Simulation summary

Task: estimate the r2SCAN meta-GGA result for NaB2F7 in C2/c.
Answer: heat of formation -3.11 eV/atom

Task: estimate the DFT (PBE) result for Ta5IrSi2 in I4/mcm (no spin).
Answer: density 14.53 g/cm³, E_coh per atom 7.66 eV/atom and DOS(EF) 0.66 per eV per atom

Task: estimate the DFT (PBE) result for EuAl2C2 in P-3m1.
Answer: total magnetic moment per atom 1.38 μB per atom

Task: estimate the r2SCAN+rVV10 result for La₃NbSb₅ in P6̄2m, hexagonal (without spin polarization).
Answer: heat of formation -1.09 eV/atom

Task: estimate the DFT (PBE) result for RbSmSe2 in R-3m.
Answer: V/N 32.4 Å^3/atom
As measured, it has a volume of 31.26 Å³/atom (153 K, diffraction).

Task: estimate the r2SCAN meta-GGA result for Pd₂BeSi in P2₁, monoclinic.
Answer: heat of formation -0.54 eV/atom

Task: estimate the r2SCAN meta-GGA result for LiAlSi in F-43m.
Answer: density 1.99 g/cm³, energy relative to the most stable decomposition products -102 meV/atom and E_coh per atom 3.53 eV/atom

Q: What does r2SCAN meta-GGA give for chalcopyrite ZnSiP₂?
A: The heat of formation is -0.40 eV/atom.
As measured, ZnSiP2 (I-42d) has a formation enthalpy of -123.9 kJ/mol.

Q: What does r2SCAN meta-GGA give for Tl₃PO₄ in P6₃, hexagonal?
A: The heat of formation is -1.68 eV/atom.

Q: What does DFT (HSE06) give for ilmenite-type MnGeO₃ in R3̄, rhombohedral (start: HSE06)?
A: The bandgap of the HSE06 calculation used as input to G0W0 is 3.55 eV.

Q: What does PBEsol+DMFT at 600 K, paramagnetic give for Cs₂VBr₆ in I4/mmm, tetragonal (double counting: following, kelvin: 600)?
A: The largest persistent on-site moment along one axis in the paramagnetic DMFT solution is 1.1 Bohr magnetons.

Q: What does r2SCAN meta-GGA give for CaCeGa4 in P6/mmm?
A: The density is 5.55 g/cm³, the energy relative to the most stable decomposition products is -2 meV/atom, the E_coh per atom is 3.57 eV/atom and the DOS(EF) is 0.45 per eV per atom.

Task: estimate the r2SCAN meta-GGA result for CaAlTaO5 in C2/c.
Answer: heat of formation -3.32 eV/atom

Task: estimate the derived from r2SCAN and from the RPA on formation and cohesion (on PBE's orbitals) result for rock-salt ScN in Fm-3m.
Answer: formation-energy correction from the random phase approximation 0.11 eV/atom

Q: What does DFT (PBE) give for Cs₂I in Pnma, orthorhombic?
A: The heat of formation is -0.99 eV/atom.

Task: estimate the r2SCAN meta-GGA result for KCr3SiO8 in Cm.
Answer: heat of formation -2.41 eV/atom

Q: What does r2SCAN meta-GGA give for Tl₄MnS₃ in P3m1, trigonal?
A: The calculated Eg (direct) is 0.21 eV.

Task: estimate the r2SCAN meta-GGA result for Ti₂CoNi in Fm3̄m, cubic (without spin polarization).
Answer: elastic shear modulus 37 GPa and elastic modulus 104 GPa

Q: What does r2SCAN meta-GGA give for ScPt2Si in Pnma?
A: The V/N is 16.0 Å^3/atom.

Q: What does DFT (PBE) give for CsPd₂F₅ in Imma, orthorhombic?
A: The heat of formation is -1.63 eV/atom.

Task: estimate the DFT (PBE) result for BaTa₂O₆ in P3̄1m, trigonal.
Answer: total magnetic moment per atom 0.00 μB per atom

Task: estimate the r2SCAN+U result for Sr₂FeRuO₆ in R3̄, rhombohedral.
Answer: largest atom-resolved magnetic moment 3.93 Bohr magnetons, μ0M 0.00 T and energy change from FM to the most stable non-FM ordering -68 meV per magnetic atom

Task: estimate the PBE against the same mixture result for Y2Rh3PtSi4 in Ibam (compare: mixture).
Answer: ΔE_PBE vs. competing-phase mixture 20 meV/atom

Q: What does DFT (PBE) give for YRhAl₄ in Cmcm, orthorhombic?
A: The heat of formation is -0.67 eV/atom.

Q: What does r2SCAN+U give for KFeWO₅ in P321, trigonal?
A: The heat of formation is -1.99 eV/atom.

Task: estimate the HSE06 hybrid DFT result for TlF2 in P21/c.
Answer: calculated Eg (direct) 2.98 eV

Task: estimate the TASK result for Ba₃In₂UO₉ in P3̄m1, trigonal.
Answer: calculated electronic band gap 1.86 eV

Q: What does DFT (PBE) give for MgCr(BO₃)₂ in R3̄, rhombohedral?
A: The heat of formation is -2.29 eV/atom.

Task: estimate the DFT (PBE) result for V2CrReB4 in Pmm2.
Answer: B0 304 GPa

Q: What does r2SCAN meta-GGA give for BaMg₂Si₂ in I4/mmm, tetragonal?
A: The density is 3.37 g/cm³, the E_coh per atom is 3.36 eV/atom and the DOS(EF) is 0.15 per eV per atom.

Task: estimate the r2SCAN meta-GGA result for HfRu2Si2 in I4/mmm.
Answer: calculated electronic band gap 0.00 eV

Q: What does r2SCAN+D4 give for PNH₃Cl₃ in Cmc2₁, orthorhombic (without spin polarization)?
A: The density is 1.84 g/cm³.